[r2SCAN+rVV10] LaI2Cl (#87): formation energy from the elements = -2.1 eV atom⁻¹
[DFT (r2SCAN)] MoO3 (molybdenum oxide) (#88): V/N = 15 A^3/atom; vs measured: MoO3 (Pnma): volume 12.69 Å³/atom (diffraction)
[DFT (r2SCAN)] Sc4Ir7As6 (scandium iridium arsenide) (#229): net magnetic moment μ = 0.0 Bohr magnetons per atom
[DFT (r2SCAN)] Zn9SnS10 (zinc tin sulfide) (#5): G = 28 GPa, E = 75 GPa
[rev-vdW-DF2] AuGa6Br6Cl5 (P1): mass density = 4.08 g/cm^3
[r2SCAN+rVV10] MoNb5Ag4O15F5 (#1): formation energy from the elements = -2.4 eV atom⁻¹
[r2SCAN+rVV10] NiB36N36 (#156): formation energy from the elements = -1.3 eV atom⁻¹
[DFT (r2SCAN)] Au8Sc6CaBaGe8 (#143): formation energy from the elements = -0.7 eV atom⁻¹
[hybrid DFT (HSE06)] AlWO4F (C2/c): calculated lowest direct bandgap = 6.19 eV, bandgap calculated with spin–orbit coupling (SOC) = 5.92 eV
[DFT (r2SCAN)] Ga23Sn2As23 (Pmm2): V/N = 23 A^3/atom
[DFT (r2SCAN)] BaLa3Ga4 intermetallic (#59): net magnetic moment μ = 0.1 Bohr magnetons per atom
[hybrid DFT (HSE06)] Cu2GeTeS2 (Imm2): V/N = 21 A^3/atom
[DFT (r2SCAN)] ScMnSi (scandium manganese silicide) (#189): formation energy from the elements = -0.7 eV atom⁻¹
[DFT (r2SCAN)] Sc3Ti6N8 (scandium titanium nitride) (#162): formation energy from the elements = -2.0 eV atom⁻¹
[DFT (r2SCAN)] Ir4Pt3PdNi8O32 (010) (#25): surface energy γ = 0.7 J/m^2
[DFT (r2SCAN)] MnHfTe (manganese hafnium telluride) (#129): mass density = 8.70 g/cm^3, energy relative to the most stable decomposition products = 140 meV/atom, atomisation energy per atom = 4.41 eV atom⁻¹, density of states at the Fermi level = 0.44 per eV per atom
[DFT (r2SCAN)] Ca3O(CO4) (Pnma), (111) surface: surface energy γ = 0.9 J/m^2
[G0W0 with spin-orbit coupling] ZnInAlSnN4 (Pc): calculated energy gap = 2.2 eV
[G0W0@r2SCAN] InNbF8 (indium niobium fluoride) (#2): calculated QP gap at the G0W0 level = 9.22 eV
[G0W0 with spin-orbit coupling] Sr3P2O (R-3c): calculated energy gap = 2.5 eV
[r2SCAN+rVV10] beta-TiBa2O4: mass density = 5.25 g/cm^3, energy relative to the most stable decomposition products = 9 meV/atom, atomisation energy per atom = 6.31 eV atom⁻¹; vs measured: density 5.3 g/cm³ (pycnometric)
[r2SCAN+rVV10] Al2Ga2GeSb2Te (001) (#5): surface energy γ = 0.8 J/m^2
[r2SCAN+U] Cr3MoO6 (chromium molybdenum oxide) (#146): mass density = 5.63 g/cm^3, energy relative to the most stable decomposition products = 15 meV/atom
[DFT (r2SCAN)] CaMgTiO4 (calcium magnesium titanium oxide) (#62): mass density = 3.20 g/cm^3, energy relative to the most stable decomposition products = 68 meV/atom, atomisation energy per atom = 6.08 eV atom⁻¹
[r2SCAN+rVV10] LiCr4Rh(CO)20(C2HNF2)3(CN)F2 (P1): V/N = 13 A^3/atom
[DFT (r2SCAN)] BeRh2O4 (beryllium rhodium oxide) (#62), (101) surface: surface energy γ = 2.0 J/m^2
[DFT (r2SCAN)] Li13MgScZr6N14 (P3): net magnetic moment μ = 0.0 Bohr magnetons per atom
[DFT (r2SCAN)] Ti2BiN (titanium bismuth nitride) (#63): formation energy from the elements = -1.1 eV atom⁻¹
[DFT (r2SCAN)] CaPoO3 (#62): formation energy from the elements = -2.0 eV atom⁻¹
[DFT (r2SCAN)] Mg2TiO4 (Pnma): ion-clamped dielectric constant (r²SCAN) = 3.38
[DFT (r2SCAN)] Ni3Sn-type Pt3U: mass density = 19.17 g/cm^3, energy relative to the most stable decomposition products = -67 meV/atom, atomisation energy per atom = 6.51 eV atom⁻¹, density of states at the Fermi level = 1.10 per eV per atom; vs measured: density 19.43 g/cm³ (DO19 type, X-ray density, X-ray diffraction)
[DFT (r2SCAN)] BaSn2O5 (barium tin oxide) (#2), (001) surface: IE (semilocal DFT) = 4.08 eV, depth of the conduction band minimum below the vacuum level in semilocal DFT = 0.82 eV